Calculated properties

[r2SCAN+SOC] Mg6Ir2Ag (P-3m1), Cd substituting for Mg (next to 4 Ir and 10 Mg), 1 in 24 (remark: doubtful: it includes the strain energy of another functional's geometry): substitution energy E_sub = 0.17 eV
[HSE06 hybrid DFT] barium yttrium manganese sulfide BaYMnS₄ (P2₁/m), calcium on the barium site (Ca_Ba), 1 out of 4: mean density of states in a window of roughly ±0.4 eV centred on EF = 0.068 states/eV per atom, spin polarization near the Fermi level = 97.92 %, M_tot per cell = 16 μB, maximum local spin moment = 3.686 μB
[HSE06 hybrid DFT] Y2NBi (P4/nmm), (100) surface, 9.0 Å film: ionization potential = 3.41 eV
[GGA-PBEsol] gallium germanide Ga₅Ge (Cmmm): average volume per atom = 17.9 Å³ per atom
[r2SCAN+SOC] gold silver antimonide AuAgSb (F4̄3m), (110) slab, 13.6 Å thick: γ_surf = 0.53 J/m2
[GW (G₀W₀@r2SCAN)] Mg4Zn3O7 (Imm2), N substituting for O (site 4 of 7), 7.14% N: computed widest DOS gap near the Fermi level EF = 2.182 eV, computed energy gap between occupied and unoccupied states = 1.502 eV
[r2SCAN meta-GGA] (112̄0) intermetallic Ba₆Pd₂Zn surface (P3̄1m), 15.7 Å thick: γ_surf = 0.47 J/m2
[SevenNet-l3i5 (machine-learned potential)] PtPbAsO₆ (P312), neutral native oxygen interstitial (Oᵢ), 27-atom supercell, referenced to the pure elements: energy of formation = 1.49 eV
[HSE06 hybrid DFT] (112̄0) intermetallic RuRhCoAl₃ surface (P3m1), 4.1 Å thick: work function Φ = 4.77 eV
[GGA-PBEsol] (110) intermetallic Ti₃TaRu₄ surface (P4/mmm), 4.3 Å thick: γ_surf = 2.56 J/m2
[HSE06 hybrid DFT] ferric vanadate (I4̄m2): computed widest DOS gap near the Fermi level EF = 3.773 eV, computed energy gap between occupied and unoccupied states = 3.773 eV, maximum local spin moment = 4.104 μB [measured: FeVO4 (P-1): ordered moment = 4.51 μB (for Fe, the largest of three sites, along the ellipse's major axis, at 2 K, by neutron diffraction); FeVO4 (phase I, P-1): band gap = 2.1 eV]
[r2SCAN meta-GGA] barium yttrium sulfide Ba₂YS₃ (C2/m), (010) slab, 12.6 Å thick: mean density of states in a window of roughly ±0.2 eV centred on EF = 0.415 states/eV per atom